RuFe2Ni [P4/mmm], (110) surface, 8.4 Å film; DFT (r2SCAN); density of states within about 0.2 eV of the Fermi level: 0.688 states/eV per atom; spin polarisation near the Fermi level: -23.30 %; largest spin moment on one atom: 3.274 μB
tetragonal HfTaO4(101) surface [P4/mmm], 11.5 Å film; DFT-PBEsol; mean distance to the nearest neighbour: 2.087 Å; distance between the film's outermost nuclei: 10.29 Å; shortest distance between two atoms: 2.014 Å
monoclinic NbMoS4 [Cm], two-dimensional crystal, 3 layers; DFT-PBEsol; density of states within about 0.2 eV of the Fermi level: 0.498 states/eV per atom
tetragonal strontium carbide; DFT (r2SCAN); volume: 19.1 Å³ per atom [experimental value: volume = 19.09 Å³/atom (diffraction)]
WSnS2Se2 [P3m1], neutral S vacancy (next to 3 W), 24-atom cell, from the pure elements; r2SCAN+rVV10 (remark: doubtful: it includes the strain energy of another functional's geometry); defect formation energy: 4.31 eV
Ca3Au3PSb2 [P-6]; PET-OMat-S (machine-learned potential); shear modulus (Hill average): 18.96 GPa; Young's modulus (Hill average): 51.33 GPa; elastic constant C11: 76.74 GPa; elastic constant C12: 47.99 GPa; elastic constant C13: 47.05 GPa; elastic constant C33: 89.00 GPa
trigonal Cd3SeTe2 [P3m1], As(Te) (site 3 of 4), 1 in 12; DFT (LDA); calculated gap between filled and empty levels: 0.000 eV
monoclinic CaMgC2N4 [C2/m]; DFT-PBEsol; lattice constant a: 9.831 Å; lattice constant b: 3.447 Å; lattice constant c: 6.022 Å; density: 2.398 g/cm³; mean distance to the nearest neighbour: 1.500 Å; β of the conventional cell: 101.4 °
tetragonal Pt5Au3 [I4/mmm]; DFT-PBE; lattice constant a: 5.670 Å; lattice constant c: 8.171 Å
monoclinic InSb3Te6 [Cm]; r2SCAN+D3(BJ); lattice constant a: 7.410 Å; lattice constant b: 4.278 Å; lattice constant c: 20.55 Å
alpha-cristobalite silica [P41212], Va(O) (q = 0), 24-atom cell; DFT-PBEsol (remark: doubtful); largest shift of a host atom: 0.892 Å
Hf2Pd [I4/mmm]; DFT-PBEsol; density of states within about 0.4 eV of the Fermi level: 0.639 states/eV per atom
B33 ZrNi [Cmcm]; PW91; density of states within about 0.2 eV of the Fermi level: 0.699 states/eV per atom; mean Fermi velocity: 3.080 10⁵ m/s
chalcopyrite magnesium silicon nitride(110) surface [I-42d], 6.5 Å film; DFT (LDA) (remark: doubtful: it includes the strain energy of another functional's geometry); surface energy: 2.44 J/m²
monoclinic Pt2NiCd(010) surface [C2/m], 8.3 Å film; DFT-PBE; calculated band gap: 0.00 eV
tetragonal KFe2As2 [I4/mmm], Va(As) (q = 0), 25-atom cell; DFT (LDA); density of states within about 0.4 eV of the Fermi level: 0.839 states/eV per atom; spin polarisation near the Fermi level: -29.69 %; largest spin moment on one atom: 1.660 μB